## C4 N3 Na4 P1 (Fmm2, #42)
DFT-PBEsol results
remark: doubtful
reciprocal of the direction-averaged inverse hole effective mass: 3.365 m0

## Mg2MnNi3 (P63/mmc), (10-10) surface, 4.2 Å film
DFT-r2SCAN results
magnetic moment: 0.9 μB/atom

## Co4Ni8Cu (C2/m), (100) surface, 11.6 Å film
DFT-PBEsol results
E_surf: 2.9 J m⁻²

## Co1 Ru3 Ta2 (R-3m, #166)
vdW-DF-C09 results
N(E) within ~0.4 eV of EF: 1.198 states/eV per atom

## Mo5 Se9 Te1 (Cm, #8), atomically thin sheet, 2 layers
HSE06+D3(BJ) results
calculated min. direct gap: 1.658 eV
experimental value: MoSe1.8Te0.2 (alloy, P63/mmc): optical gap = 1.49 eV (1 layer, photoluminescence peak)

## Mo6 Nb1 V1 (P4/mmm, #123), rhenium at the molybdenum position (site 2 of 3), 1 in 24
DFT-PBEsol results
N(E) within ~0.4 eV of EF: 0.533 states/eV per atom

## YSc2Hf3N6 (C2/m), (010) surface, 14.4 Å film
DFT-HSE06 results
N(E) within ~0.2 eV of EF: 0.261 states/eV per atom

## Co2 Ge2 Ni1 Pd1 (P3m1, #156), platinum at the nickel position, 1 in 6
optB88-vdW results
N(E) within ~0.4 eV of EF: 0.766 states/eV per atom
near-EF spin polarization: -6.42 %
maximum local spin moment: 0.265 μB

## Br2 O1 Rb4 (I4/mmm, #139)
WC results
remark: doubtful: it includes the strain energy of another functional's geometry
formation energy from the elements: -1.5 eV/atom

## Al2PAs (P3m1), neutral P vacancy (site 2 of 4), 64-atom cell, from the pure elements
r2SCAN+D4 results
defect formation energy: 4.6 eV

## (101)-oriented Au1 In4 Rh1 surface (P4/mmm, #123), 14.8 Å film
r2SCAN+SOC results
calculated band gap: 0.0 eV

## (100)-oriented Cl4 Cs2 O2 Ru1 surface (I4/mmm, #139), 7.2 Å film
DFT-r2SCAN results
E_vac − E_VBM: 6.7 eV

## Cd5 Hg1 S4 Se2 (P3m1, #156), neutral sulfur vacancy defect (site 4 of 4), 36-atom cell, from the pure elements
DFT (LDA) results
remark: doubtful: it includes the strain energy of another functional's geometry
defect formation energy: 3.2 eV

## Pd4AgSn, (100) film, about 8 Å thick (on the ordered crystal's own axes), with Cu for the outermost Pd
TM results
electron work function: 4.4 eV

## ZrTa4C3 (P63/mmc), Ge substituting for C (site 1 of 2), 5.56% Ge
DFT-PBEsol results
N(E) within ~0.4 eV of EF: 0.519 states/eV per atom

## Fe1 Ir3 Zn2 (Cmmm, #65)
PET-OMat-S (machine-learned potential) results
bulk modulus B: 209 GPa

## Ba2 O8 Zr3 (C2/m, #12)
DFT-HSE06 results
a-axis lattice constant: 12.52 Å
lattice constant b: 6.612 Å
length of lattice vector c: 5.548 Å
ρ: 5.222 g cm⁻³
⟨dNN⟩: 2.154 Å
conventional unit-cell parameter β: 110.5 °

## Ca1 Sn2 (R-3m, #166), indium at the tin position (6-fold site), 1 in 16
DFT-PBEsol results
ΔE_sub: 0.0 eV

## B3 Ga1 N2 P2 (Cm, #8), zinc at the gallium position (3-fold site), 1 in 4
rVV10 results
N(E) within ~0.4 eV of EF: 0.048 states/eV per atom

## LaIrAl (P-62m)
DFT-r2SCAN results
V/N: 21 Å3/atom

## Al2 As1 Sb1 (Pmm2, #25), neutral antisite aluminum on the arsenic sublattice (site 2 of 2), 48-atom cell
DFT (LDA) results
calculated widest band gap in the vicinity of the Fermi level: 0.551 eV
calculated energy separation between the highest filled and lowest empty states: 0.000 eV

## Co5B2Si (Fmmm)
DFT-HSE06 results
remark: doubtful: the cells may be in different spin or electronic states, so their differences needn't come from the stated change
N(E) within ~0.4 eV of EF: 0.204 states/eV per atom
near-EF spin polarization: -10.73 %
maximum local spin moment: 1.551 μB

## SnZnSSe, Br substituting for Se in a sheet, 11.1% Br
DFT-HSE06 results
remark: doubtful
E_vac − E_VBM: 4.3 eV

## Cu2Cr3TaS8 (P2/m), Al substituting for Cr (site 2 of 2), 1 in 6
DFT-HSE06 results
remark: not the ground state; doubtful: it includes the strain energy of another functional's geometry
ΔE_sub: -0.1 eV

## Br6 Cd1 Mn2, neutral cadmium vacancy defect in a sheet, 36-atom cell
DFT-PBEsol results
z_max − z_min of the atomic positions: 3.099 Å
mean radial displacement of the defect's first coordination shell (positive outward): 0.046 Å
maximum displacement of a host atom from its unrelaxed position: 0.135 Å

## C1 Si5 (Cm, #8), aluminum at the silicon position (site 3 of 10), 1 in 30
N12 results
ΔE_sub: 0.2 eV

## (100)-oriented Ca1 Mg2 Zn9 surface (C2/m, #12), 12.7 Å film
BEEF-vdW results
electron work function: 4.4 eV

## Li1 S2 Y1 (I4_1/amd, #141), neutral oxygen interstitial, 32-atom cell, from the pure elements
DFT-HSE06 results
remark: doubtful: it includes the strain energy of another functional's geometry
defect formation energy: -0.9 eV

## K3 O9 Sc1 Ta2 (P-3m1, #164)
DFT-HSE06 results
formation energy from the elements: -2.4 eV/atom

## Hf5Sb4 (I4/m)
DFT-r2SCAN results
formation energy from the elements: -0.5 eV/atom

## Al2 Ga1 La2 Si3 (Pm, #6)
HSE12s results
remark: doubtful
mixing enthalpy with respect to Amm2 La2GaAl5 and Amm2 La2GaSi5: -25.09 meV atom⁻¹

## (010)-oriented Al3 Co1 Cu2 Sc2 Zr1 surface (Amm2, #38), 5.7 Å film
DFT (LDA) results
calculated band gap: 0.0 eV